Simulation summary

Experimentally, TaB (Cmcm) has a volume of 11.21 Å³/atom (diffraction). At the DFT-LDA level, CrB-type TaB shows a V/N of 10.9 Å³/atom.